1. NaMgSb (space group P4/nmm): r2SCAN lattice constant a 4.639 Å, c-axis lattice parameter 7.641 Å [experimental value: a = 4.653 Å]
2. Au3Ag2In4 (space group P3m1), neutral In-on-Au antisite (next to 4 Ag and 4 In), 36-atom cell, from the pure elements: PET-MAD-S 1.6 (machine-learned potential) energy of formation 0.26 eV
3. VIr<sub>3</sub>(0001) (space group P6<sub>3</sub>/mmc), 4.3 Å slab: MACE-MPA-0 (machine-learned potential) surface energy σ 2.55 J m-2
4. Mg2Cd4S3Se3 (space group P3m1), neutral Cd vacancy (next to 4 Se), 48-atom cell, from the pure elements: optB86b-vdW (remark: doubtful: it includes the strain energy of another functional's geometry) energy of formation 3.36 eV
5. Mg3Ni2In2 (space group R-3m): HSE12s density of states within about 0.4 eV of the Fermi energy 0.268 states/eV per atom
6. MgZn7SeTe7 (space group Pmm2): r2SCAN V/N 28.4 Å³ per atom
7. Y2Pt2Sn (space group P4/mbm): r2SCAN V/N 22.0 Å³ per atom
8. Ca<sub>2</sub>PdAl<sub>3</sub> (space group R-3m), substitutional gallium impurity at the aluminum site, 1 out of 12: PET-OMat-S (machine-learned potential) substitution energy E<sub>sub</sub> -0.16 eV